DFT results

Formula & Symmetry & System & Theory & Remark & Result & lab value \\
\hline
WMo2 & Cmmm & (010) surface, 19.8 Å film & GGA-PBEsol & - & density of states within about 0.2 eV of the Fermi level 0.640 states/eV per atom & - \\
tetragonal scheelite BiVO4 & I41/a & (001) surface, 8.7 Å film & optB86b-vdW & - & computed band gap 1.99 eV & - \\
SiO2 & C2221 & (110) surface, 4.3 Å film & GGA-PBEsol & - & electron affinity 2.83 eV & SiO2 (amorphous): electron affinity = 0.9 eV (300 K, approximate) \\
bulk Janus 3R-MoSSe & - & nanosheet, 1 layer & GGA-PBE & doubtful & ionization energy 5.20 eV & - \\
zinc-blende AlP & F-43m & (110) surface, 7.8 Å film & GGA-PBEsol & - & computed smallest direct gap 1.767 eV & bulk AlP (F-43m): smallest direct gap = 3.62 eV \\
PaSb2 & P4/nmm & - & GGA-PBEsol & - & volume 26.3 Å³/atom & - \\
Zr$_{2}$Nb$_{3}$SiCN$_{3}$ & Cm & neutral Nb vacancy defect (6-fold site), 30-atom cell & r²SCAN & - & density of states within about 0.4 eV of the Fermi level 0.362 states/eV per atom & - \\
B2 NiAl & Pm-3m & - & LDA & - & volume 11.2 Å³/atom & volume = 11.96 Å³/atom (diffraction) \\
Ti$_{3}$NiSi$_{4}$ & Pm & - & PET-OMat-S (machine-learned potential) & - & formation energy -0.54 eV/atom & - \\
Hf$_{2}$TiCN$_{2}$ & P$\bar{3}$m1 & (10$\bar{1}$0) face, 11.0 Å film & MS2 & - & computed band gap 0.00 eV & - \\
TiNbSi$_{2}$ & Immm & (010) face, 6.7 Å film & vdW-DF2 & doubtful: it includes the strain energy of another functional's geometry & surface energy 1.08 J/m2 & - \\
WMo$_{2}$VS$_{8}$ & Pmm2 & neutral Mo vacancy defect (site 2 of 2), 24-atom cell & PBE+D3(BJ) & - & density of states within about 0.4 eV of the Fermi level 0.605 states/eV per atom; net spin moment of the cell 0.055 μB; largest spin moment on one atom 0.006 μB & - \\